Q: What does r²SCAN give for Zn5Li [#65]?
A: The theoretical band gap is 0.00 eV.

Task: estimate the r²SCAN+rVV10 result for PbNiC4N4 [#13].
Answer: theoretical band gap 2.06 eV

Task: estimate the r²SCAN+rVV10 result for Ga2Cu2Se3S [#5].
Answer: net magnetic moment μ 0.00 μ_B/atom

Task: estimate the r²SCAN+rVV10 result for AuK2 [#139].
Answer: ΔHf -0.16 eV per atom

Q: What does r²SCAN give for CuAu-type BiNa?
A: The lowest principal plasma energy is 3.27 eV, the solar-weighted absorptance of a planar surface is 26 %, the quasi-static Q_LSPR (−ε1/ε2) at 250 nm is 0.48, the reflectance R at λ = 250 nm is 41 %, the daylight transmittance at a film thickness of 10 nm is 77 % and the ΔR between polarizations at 250 nm is 14 points.

Task: estimate the r²SCAN result for Al3Ca4LiN6 [#5].
Answer: theoretical band gap 2.60 eV

Q: What does r²SCAN+rVV10 give for Al2Zn3Sb2Te3 [#1]?
A: The net magnetic moment μ is 0.00 μ_B/atom.

Task: estimate the r²SCAN+U result for clinopyroxene CoCaSi2O6.
Answer: maximum local moment m_max 2.63 μ_B, saturation magnetisation μ_0M_s 0.00 T and min(E_non-FM) − EFM -2 meV per magnetic atom
Experiment gives CoCaSi2O6 (C2/c) an ordered moment of 3.3 μB (for Co, give or take 0.15, by neutron diffraction, on a powder).

Task: estimate the r²SCAN+rVV10 result for NaK2BP2 [#71].
Answer: D_calc 1.77 g cm⁻³, decomposition energy (negative if stable) 41 meV per atom and cohesive energy (E_coh) 3.21 eV per atom

Task: estimate the Boltzmann equation in PET-MAD (on a structure that the potential relaxed and DFT didn't) result for ZrPtSn [F-43m] (temperature: 300).
Answer: mean free path above which phonons carry half of the heat at 300 K (Boltzmann transport, machine-learned potential) 50.5 nm

Task: estimate the r²SCAN result for Y2MgZn2 [I4/mmm].
Answer: net magnetic moment μ 0.00 μ_B/atom

Q: What does r²SCAN give for MgCs2SiO4 [#36]?
A: The ΔHf is -2.62 eV per atom.